We ran HSE06 hybrid DFT on Ba2Er2O5 (space group C2/m) and found that its maximum local spin moment is 2.961 Bohr magnetons.
When GaInO$_{3}$ (space group Cmc2$_{1}$) (-0.75% strain applied along the [100] axis) is calculated with r2SCAN+D3(BJ), the ΔE vs. the undeformed cell is 0.444 meV atom⁻¹ and the uniaxial tensile stress (negative in compression) is -1.532 GPa.
We ran r2SCAN meta-GGA on MoNb$_{4}$Ta (space group Cmmm) (-2% strain applied along the [100] axis) and found that its longest Nb bond length in the first coordination shell is 3.356 Å and its mean transverse normal strain is 0.760 %.
We ran rev-vdW-DF2 on primitive-mixed CuAu CZTS and found that its formation energy per atom is -0.56 eV per atom. Experiment gives Cu2ZnSnS4 (I-4) a formation enthalpy of -0.606 eV per atom (at 298 K, by reaction calorimetry from simple sulphides).
When ordered HgS$_{0.25}$Se$_{0.5}$Te$_{0.25}$ (space group I$\bar{4}$2m) is calculated with GGA-PBEsol, the arithmetic mean of the Voigt and Reuss shear moduli is 14.45 GPa, the aggregate Young's modulus Y (VRH) is 39.58 GPa, the elastic stiffness constant C$_{11}$ is 61.29 GPa, the elastic stiffness constant C$_{12}$ is 45.45 GPa, the elastic stiffness constant C$_{13}$ is 45.58 GPa and the elastic stiffness constant C$_{33}$ is 60.80 GPa.
We ran r2SCAN+D3(BJ) on ordered Cd$_{0.4}$Hg$_{0.6}$S$_{0.6}$Se$_{0.4}$ (space group Imm2) (remark: doubtful: the gap is so narrow that the bands may be inverted) and found that its hole effective mass (harmonic mean over directions) is 0.091 m0.
When wurtzite zinc selenide is calculated with r2SCAN+D3(BJ) (remark: doubtful: it includes the strain energy of another functional's geometry), the formation energy per atom is -0.83 eV per atom. In experiments on ZnSe (F-43m), the formation enthalpy is -163.2 kJ/mol (298 K).
When BiKSSe (space group R3m) is calculated with GGA-PBEsol, the conduction-band effective mass is 0.20 m0.
When In$_{2}$HgTeSe$_{3}$ (space group Cm) is calculated with r2SCAN+D3(BJ), the calculated E$_{gap}$ is 0.88 eV.
When RbCsTe (space group P4$_{2}$/mmc) is calculated with GGA-PBEsol, the average volume per atom is 53.7 Å³ per atom.
When MgPd$_{2}$Sc$_{3}$ (space group P4/mmm) is calculated with r2SCAN meta-GGA, the formation energy per atom is -0.64 eV per atom.
We ran GGA-PBEsol on Cu$_{3}$Nb$_{2}$ (space group Immm) (lattice fixed to that of Nb$_{2}$Pd$_{3}$) (remark: without LO-TO splitting) and found that its highest Γ-point phonon frequency is 184 cm^-1.